DFT results

Cu3Sc3SiSe8 in P-4 / evGW@r²SCAN / calculated band gap 2.58 eV
TiSiC2 in P-4m2, -1% uniaxial deformation along [001] / hybrid DFT (HSE06) / calculated band gap 1.11 eV
In2Br5Cl in P1 / r²SCAN+D4 / calculated band gap 3.19 eV
LiAgGa2S4 in I-42m / HISS / calculated band gap 3.10 eV
AlSiP in P3m1, biaxially strained by -3% in the (0001) plane / QSGW / calculated band gap 1.46 eV
Zn6S5Te in Cm, under uniaxial strain of +2% in the [010] direction, other dimensions fixed / DD-RSH-CAM / calculated band gap 2.31 eV
LiN3 in C2/m / sX-LDA / calculated band gap 4.60 eV
Ba3ZnO4 in Cmmm / DFT (PBEsol) / calculated band gap 1.19 eV
Sc4In3N7 in R3m / DD-r²SCANH / calculated band gap 1.94 eV
CdCN2 in R-3m, biaxially strained by +0.8% in the (11-20) plane / DD-RSH-CAM / calculated band gap 4.36 eV
CdGa4Sb4Se in R3m / HISS / calculated band gap 1.14 eV
Nb2MoO8 in Cm / r²SCAN+rVV10 / calculated band gap 1.68 eV
Rb4Sr4AsPBi2 in I4mm / GW (G₀W₀@HSE06) / calculated band gap 1.40 eV
SrGa2O4 in Fd-3m / HISS / calculated band gap 4.74 eV; vs experimental value: SrGa2O4 (phase not stated): optical gap 4.7 eV (optical absorption)
HPbSeCl in C2/m / hybrid DFT (HSE06) / calculated band gap 2.43 eV
MgY2Ag in Fm-3m / DFT-LDA / calculated band gap 0.00 eV
CdI2-type HfSe2 / r²SCAN+D3(BJ) / calculated band gap 0.81 eV; vs experimental value: band gap 1.13 eV
TiIrCoGe in I-4m2, +1% uniaxial deformation along [001] / DFT (PBEsol) / calculated band gap 0.00 eV
YAsO3 in R3m / r²SCAN+D3(BJ)-ATM / calculated band gap 4.67 eV
CsK2Ag3C6 in C2/m / DFT (r2SCAN) / calculated band gap 2.74 eV
Ti4NbCo in P4/mmm, under +4.5% shear between [001] and [100] / hybrid DFT (HSE06) / calculated band gap 0.00 eV
beta-Ga2O3, under uniaxial strain of +2% in the [010] direction, other dimensions fixed / PBE0 / calculated band gap 4.70 eV; vs experimental value: unstrained Ga2O3 (C2/m): band gap 4.8 eV
B3GaAlSb5 in R3m / r²SCAN+SOC / calculated band gap 0.00 eV
GaAl5P5As in Cm / TASK / calculated band gap 2.39 eV
hexagonal La2O3 in P-3m1, under +1.8% shear between [1-100] and [0001] / SCAN / calculated band gap 4.21 eV; vs experimental value: unstrained La2O3 (P-3m1): band gap 6.0 eV (indirect, approximate)
GaTaO4 in Cmmm, +1% uniaxial deformation along [100] / DD-r²SCANH / calculated band gap 4.11 eV; vs experimental value: unstrained GaTaO4 (P2/c): band gap 4.61 eV (powder, diffuse reflectance)
diamond-cubic Ge in Fd-3m / M06-SX / calculated band gap 0.84 eV
zincblende CdTe / HSE06@PBE / calculated band gap 1.45 eV; vs experimental value: band gap 1.44 eV (β, 300 K)
Cd2BeS2Te in I-4m2 / DFT (r2SCAN) / calculated band gap 1.07 eV
ScSbSe3 in P2_1/m, +1% uniaxial deformation along [100] / DFT (r2SCAN) / calculated band gap 0.79 eV
RuPt2Al4 in R-3m, -1% uniaxial deformation along [0001] / hybrid DFT (HSE06) / calculated band gap 0.00 eV
ZrTi2SSe5 in P3m1, on the lattice of ZrSn2SSe5 / hybrid DFT (HSE06) / calculated band gap 0.85 eV